- triclinic NbSe5 [P-1]: r²SCAN+rVV10 volume 25.6 A^3/atom
- orthorhombic Y4O4S3 [Amm2]: r2SCAN meta-GGA volume 16.9 A^3/atom
- L10 PdFe: r2SCAN meta-GGA volume 13.7 A^3/atom
- monoclinic Al7InScLa7O24 [Cm], nonmagnetic calculation: r²SCANh volume 11.2 A^3/atom
- rhombohedral ordered In0.5Ga0.5O [R32]: r²SCAN+rVV10 volume 14.6 A^3/atom
- LaIn17Al6O36 [P1]: r2SCAN meta-GGA volume 12.0 A^3/atom
- orthorhombic BeGd2SrO5 [Pnma]: r2SCAN meta-GGA volume 12.3 A^3/atom
- rhombohedral V16CuSi7O56 [R-3]: r2SCAN meta-GGA volume 13.6 A^3/atom
- cubic Ag3Ge5P6 [I-43m]: HSE06 hybrid DFT volume 19.9 A^3/atom [experiment: volume 19.64 Å³/atom (diffraction)]
- tetragonal Ga9Ru5Sm2 [I4/mmm]: r2SCAN meta-GGA volume 16.0 A^3/atom [experiment: volume 16.05 Å³/atom (293 K, diffraction)]
- monoclinic GaNiLa [P2_1/c]: r2SCAN meta-GGA volume 20.8 A^3/atom [experiment: volume 20.64 Å³/atom (diffraction)]
- PbGeS2 [R3m]: r²SCAN+rVV10 volume 23.0 A^3/atom